Simulation summary

Experimentally, BaFe12O19 (P63/mmc) has an ordered moment of 4.27 μB (single crystal, for Fe, 4 K, single-crystal neutron diffraction). Within B3LYP, barium hexaferrite (BaFe12O19) is found to have a m_spin(Fe) of 3.94 μB and a m_spin(O) of 0.42 μB.
Measurements on MgFe2O4 (spinel, Fd-3m) find an ordered moment of 3.89 μB (for Fe, Fe3+ on tetrahedral A site, 14 mol% Mg on A sites, neutron diffraction). Within AM05, MgFe2O4 (Imma, No. 74) is found to have a m_spin(Fe) of 3.23 μB.
Within r2SCAN+D4, orthoferrite TmFeO3 (remark: 4f moments left out) is found to have a m_spin(Fe) of 3.79 μB.
Fe2VSn (Fm-3m) was studied in optB88-vdW, where its m_spin(Fe) equals 1.40 μB and its m_spin(V) equals 0.00 μB.
In experiments on BiFeO3 (R3c), the ordered moment is 4.11 μB (rhombohedrally distorted perovskite, single crystal, for Fe). Within RPBE, rhombohedral BiFeO3 (R3c) is found to have a m_spin(Fe) of 3.55 μB.
Within RPBE, cementite (Fe3C) is found to have a m_spin(Fe) of 1.96 μB.
Within HSE06+D3, Fe2MnGa (Fm-3m, No. 225) is found to have a m_spin(Fe) of 3.06 μB and a m_spin(Mn) of 3.98 μB.
andradite garnet Ca3Fe2Si3O12 was studied in DFT-LDA, where its m_spin(Fe) equals 3.74 μB.
inverse Heusler Fe2CoSi was studied in DFT (PBE), where its m_spin(Fe) equals 2.64 μB and its m_spin(Co) equals 1.06 μB.
In experiments on FePS3 (C2/m), the ordered moment is 4.52 μB (monoclinic layered, single crystal, for Fe, 2 K, single-crystal neutron diffraction). FePS3 (C2/m, No. 12) (structure relaxed with r2SCAN+rVV10) was studied in PBEsol with its own U and V, where its m_spin(Fe) equals 3.53 μB.
Within r2SCAN+D4, Fe2(SeO3)3 (P63/m) is found to have a m_spin(Fe) of 3.83 μB.
Experiment gives Fe2P (P-62m) an ordered moment of 2.2 μB (for Fe, the largest, at the site with five P neighbours, by neutron diffraction). Fe2P (P-62m) was studied in BEEF-vdW, where its m_spin(Fe) equals 2.29 μB.